First-principles data

- Ca2Cl5Tl (Cmcm): r2SCAN+rVV10 compression modulus 22 GPa
- As6Ni10Sr (Pnma): r²SCAN compression modulus 132 GPa
- K2PbIn2O6 (Cmcm): r²SCAN compression modulus 76 GPa
- CaGe2NaRu (C2/m): r²SCAN compression modulus 57 GPa
- Cs4K2Au (I4/mmm): r²SCAN compression modulus 3 GPa
- FeB-type LaSi: r²SCAN compression modulus 70 GPa
- FeIr7 (P4/mmm): r²SCAN compression modulus 339 GPa
- Y5Ge4 (Cmce): r²SCAN compression modulus 75 GPa
- GeSSc2 (R-3m): r²SCAN compression modulus 86 GPa
- PtTa5 (C2/m): r²SCAN compression modulus 226 GPa
- BaHfN2 (P4/nmm): GGA-PBEsol compression modulus 114 GPa
- AgPt8S8Sn7 (P1): r²SCAN compression modulus 125 GPa
- CNbZr (Pnma): r²SCAN compression modulus 178 GPa
- pyrochlore Er2O7V2: r²SCAN compression modulus 219 GPa
- Na2ZnTe2 (Ibam): r²SCAN compression modulus 23 GPa
- ErAu2 (I4/mmm): r²SCAN compression modulus 116 GPa
- Li2Mg3Si2 (R3m): r2SCAN+rVV10 compression modulus 52 GPa
- BiHTi (P4/nmm): r2SCAN+D4 compression modulus 47 GPa
- In2Pd5Tb (I4/mmm): r²SCAN compression modulus 135 GPa
- In2SbAs (P-4m2): r2SCAN+rVV10 compression modulus 52 GPa
- GdGeMn (P4/nmm): r²SCAN compression modulus 77 GPa
- alpha-GeSe: r2SCAN+rVV10 compression modulus 29 GPa [experiment: bulk modulus = 37.9 GPa]
- BiIn2Pt3 (Cmcm): r2SCAN+rVV10 compression modulus 134 GPa
- O7Sn2Sr3 (I4/mmm): r²SCAN compression modulus 140 GPa
- AgAuPd2 (R3m): r²SCAN compression modulus 155 GPa
- MoO6Sb2 (P-1): r²SCAN compression modulus 48 GPa
- KCo2Se3 (P21/m): r²SCAN compression modulus 32 GPa
- CdC5N4H5Cl3 (P21/c): r2SCAN+rVV10 compression modulus 24 GPa
- Cu4FeGe2S7 (C2): r²SCAN compression modulus 83 GPa
- Ba16PbCo15O48 (P-1): r2SCAN+U compression modulus 88 GPa
- CsSnTeSe2 (P-1): r2SCAN+rVV10 compression modulus 18 GPa
- Cu3VSe2S2 (Cmm2): r²SCAN compression modulus 43 GPa